First-principles data

1. Ga3AlP4 in Cm, -1% equibiaxial strain in (010): HSE06@PBE computed lowest direct bandgap 2.547 eV
2. MgZnO2 in P3m1: HSEsol computed lowest direct bandgap 3.430 eV; vs lab value: MgZnO2 (alloy, P63mc): band gap = 4.5 eV (film)
3. Cs2AgYF6 in Fm-3m: GW (G0W0@PBE) computed lowest direct bandgap 6.649 eV
4. ZnCd3Se2Te2 in P3m1: AM05 computed lowest direct bandgap 0.199 eV
5. Ca2ZrSnO6 in P4/mmm: GW (G0W0@PBE) computed lowest direct bandgap 4.474 eV
6. wurtzite aluminum antimonide: GW (G0W0@PBEsol) computed lowest direct bandgap 1.626 eV; vs lab value: AlSb (phase not stated): smallest direct gap = 2.3 eV (0 K, at zone centre)
7. chromium trioxide in Ama2, -2.4% equibiaxial strain in (001): DFT-HSE06 computed lowest direct bandgap 3.364 eV; vs lab value: unstrained CrO3 (Ama2): optical gap = 2.0 eV (crystalline)
8. SiGeP2O in P21, +0.5% biaxial strain in the (010) plane: BLYP computed lowest direct bandgap 1.564 eV
9. selenium in P3121: DFT-PBE (remark: doubtful: it relaxed to a cell whose proportions differ from the given one's by over 8%) computed lowest direct bandgap 1.194 eV; vs lab value: smallest direct gap = 1.95 eV (at an unstated temperature)
10. silica in C2221, ε_biax = +2% in the (001) plane, all other strains zero: HSE06@PBE computed lowest direct bandgap 7.426 eV; vs lab value: unstrained SiO2 (P42/mnm): optical gap = 8.75 eV (single crystal, 290 K, optical absorption threshold)
11. In2Al2S3Se in Pm, -0.75% equibiaxial strain in (010): HSE06@PBE computed lowest direct bandgap 2.506 eV
12. Sn2CSiO8 in C2, ε_biax = +3% in the (100) plane, all other strains zero: PBEsol+D3(BJ) computed lowest direct bandgap 2.444 eV
13. Li2TaNbO6 in R3, 4 GPa: PBEsol0 computed lowest direct bandgap 5.865 eV
14. Rb2SnBrClI4 in I4mm: PBE0@PBE computed lowest direct bandgap 1.973 eV
15. HfZrSn2S8 in Pm: vdW-DF-cx computed lowest direct bandgap 1.076 eV
16. CdSnO2 in P4/nmm: PBEsol+D3(BJ) computed lowest direct bandgap 1.288 eV
17. NaAg2PS4 in I-42m, uniaxially strained by -2.4% along [001]: DFT-PBE computed lowest direct bandgap 2.128 eV
18. CsBaClI2 in P4/mmm: DFT-PBE computed lowest direct bandgap 3.865 eV
19. WSSe in P-6m2, +4.5% equibiaxial strain in (0001): PBE0@PBE computed lowest direct bandgap 2.047 eV; vs lab value: WSSe (alloy, P63/mmc): optical gap = 1.77 eV (1 layer, micro-photoluminescence peak)
20. W2S3Te in P3m1: GW (G0W0@PBE) computed lowest direct bandgap 1.569 eV
21. rock-salt TlBr in Fm-3m: HSE06@PBE computed lowest direct bandgap 2.502 eV; vs lab value: TlBr (CsCl structure, Pm-3m): smallest direct gap = 3.02 eV (4.2 K, X6+ to X6-)
22. Mg5ZnS6 in C2/m, -2% uniaxial strain along [100]: DFT-r2SCAN computed lowest direct bandgap 2.700 eV
23. MgCdZn2O4 in Amm2, uniaxially strained by -1.6% along [010]: HSE06@PBE computed lowest direct bandgap 2.292 eV
24. B1 indium nitride: PBE+SOC (remark: doubtful: the gap is so narrow that the bands may be crossed or inverted) computed lowest direct bandgap 0.842 eV; vs lab value: InN (P63mc): band gap = 0.7 eV (approximate)